DFT results

[r2SCAN+U] Ba2UCmO6 in Fm-3m: mean atomic volume = 17.5 A^3/atom
[r2SCAN+rVV10] LaNa3Nd2Se6 in C2/m: mean atomic volume = 27.2 A^3/atom
[r2SCAN+U] MnO3S in P21/c: mean atomic volume = 13.5 A^3/atom; vs observed: volume 13.38 Å³/atom (diffraction)
[r2SCAN] K3EuGe2O7 in P63/mmc: mean atomic volume = 17.8 A^3/atom